Calculated properties

Ga₃As₂Sb [P31m] was studied in TASK, where its calculated band gap equals 0.5 eV.
Lu₅YO₉ [P31m] (same cell size and shape as La₅YO₉) was studied in r2SCAN+D3(BJ), where its calculated band gap equals 3.5 eV.
In the lab, MgSiN2 (Pna21) shows a band gap of 5.6 eV (X-ray emission and absorption). Within PBEsol, chalcopyrite MgSiN₂ is found to have a calculated band gap of 3.4 eV.
Experiment gives BaSe3 (P-421m) a band gap of 1.6 eV (powder, optical absorption edge). Within HSE06, BaSe₃ [P-42₁m] is found to have a calculated band gap of 1.9 eV.
Within optB86b-vdW, Mg₅TiSn₂ [C222] is found to have a calculated band gap of 0.0 eV.
Within HSE06, K₂CaIBr₃ [Cm] (+1% [010] uniaxial strain) is found to have a calculated band gap of 4.6 eV.
Measurements on unstrained AlPO4 (phase not stated) find an optical gap of 8.1 eV. Within GAM, cristobalite-type AlPO4 [I-4] (+1.5% uniaxial strain along [100]) is found to have a calculated band gap of 5.4 eV.
Within HSE06+D3(BJ), Ti3S5O [P31m] is found to have a calculated band gap of 1.1 eV.